* tetragonal SrFeRhAs₂ (I4̄m2), neutral rhodium-on-iron antisite, 25-site supercell, all Δμ = 0 relative to the elemental phases: DFT-r2SCAN defect formation energy -1.46 eV
* tetragonal Ca₃Al₂O₆ (I4/mmm): DFT (LDA) (remark: doubtful: it includes the strain energy of another functional's geometry) energy of formation -3.41 eV/atom; vs experiment: Ca3Al2O6 (Pa-3): formation enthalpy = -3590 kJ/mol (298 K, thermochemical tables)